Calculated properties

Formula, Symmetry, Case, experiment, Functional, Result
ordered Zr0.5Ti2.5N2, C2/m, -, -, r2SCAN meta-GGA, rigidity modulus 121 GPa; tensile modulus 305 GPa
(100)-oriented intermetallic TaPt2 surface, Cmcm, -, -, r2SCAN meta-GGA, surface energy γ 2.44 J m-2
yttrium nickel silicide Y2Ni12Si7, P-6, (10-10) surface, -, the study of adsorption in HSE06+D4 (starting from r2SCAN's structures), ΔE_ads of H (HSE06-D4) -0.98 eV
scandium vanadium silicide Sc3V2Si3, P63/mcm, -, -, r2SCAN meta-GGA, bulk modulus B 101 GPa
calcium tin selenide CaSnSe2, I41/amd, -, -, r2SCAN+rVV10, theoretical Eg (direct) 0.79 eV
yttrium bismuth sulfide Y3BiS6, P21, -, -, r2SCAN meta-GGA, net magnetic moment μ 0.00 μB/atom
Zr3NiO, Cmcm, -, -, r2SCAN+rVV10, bulk modulus B 166 GPa
CsBe4(BO3)3, Pnma, -, -, r2SCAN meta-GGA, net magnetic moment μ 0.00 μB/atom
BZT (Ba3ZnTa2O9), -, -, -, DD-r2SCANH with spin-orbit coupling, difference between the lowest direct and fundamental band gaps (E_dir − Eg) in DD-r2SCANH 0.12 eV
HfBr, R-3m, -, -, r2SCAN+rVV10, atomic volume 24.1 Å3/atom
Cs8Cu16PdV7Se32, P1, -, -, r2SCAN+rVV10, formation energy per atom -0.78 eV per atom
platinum germanide Pt3Ge, C2/m, -, -, r2SCAN meta-GGA, net magnetic moment μ 0.00 μB/atom
Y6WO12, R-3, element: O, -, "r2SCAN, initial state alone", site-averaged O 1s BE (initial-state approximation) 526.18 eV; range of initial-state O 1s binding energies across sites 1.00 eV
scandium germanide Sc5Ge4, Cmce, -, -, "r2SCAN, harmonic", "r2SCAN wavenumber of the lowest Γ-point optical phonon (negative when imaginary) 87 cm^-1; highest optical phonon frequency at the Gamma point calculated with r2SCAN without LO/TO splitting 268 cm^-1; lowest r2SCAN vibrational frequency among modes that double the unit cell (negative for an imaginary mode) 23 cm^-1; largest imaginary phonon frequency (r2SCAN, given as negative, 0 if none) 0 cm^-1; max. phonon freq. (r2SCAN) 268 cm^-1; r²SCAN mean phonon frequency 178 cm^-1"
Y2SbSe, Pmmn, -, -, r2SCAN meta-GGA, elongation of the equilibrium crystal habit 1; degree of flatness of the equilibrium particle shape 1.03; weighted surface energy of the Wulff shape 0.533 J m-2; E_form (5 nm NP) -1.575 eV per atom; sphericity (Wulff construction) 0.81
nickel silicide Ni3Si4, R-3m, "(10-17) surface, NSP calculation", -, r2SCAN meta-GGA, work function 4.66 eV
chalcopyrite AgInSe2, I-42d, -, "band gap = 1.23 eV (chalcopyrite, 200 K, optical absorption)", DD-RSH-CAM with spin-orbit coupling, theoretical bandgap 1.23 eV
AgCuZnSiTe4, I-4, -, -, HSE06 hybrid DFT, theoretical bandgap 1.61 eV
hafnium titanium carbide Hf2TiC3, P-3m1, N at infinite dilution, -, r2SCAN meta-GGA, solution energy of N on the C site -3.33 eV; heat of solution of nitrogen on the carbon sublattice at the solubility limit -0.18 eV; change in supercell volume on replacing one carbon atom with nitrogen -1.5 Å3
thallium mercury bromide Tl2HgBr8, C2/m, -, -, r2SCAN+rVV10, net magnetic moment μ 0.00 μB/atom
scandium oxide Sc5O2, C2/m, -, -, r2SCAN+rVV10, formation energy per atom -1.82 eV per atom
rubidium bismuth telluride RbBiTe2, R-3m, -, -, r2SCAN+rVV10, calculated density 5.97 g/cc; energy above the lowest-energy combination of other phases -38 meV per atom; E_coh 2.82 eV per atom
calcium cadmium nitride Ca2CdN2, I4/mmm, (110) surface, -, the study of adsorption in HSE06 (starting from r2SCAN's structures), energy of oxygen adsorption with the Heyd–Scuseria–Ernzerhof (HSE06) functional 1.261 eV
scandium zirconium nitride Sc3ZrN3, I-43m, -, -, revTPSS, calculated density 4.78 g/cc; density of states at the Fermi level 0.36 per eV per atom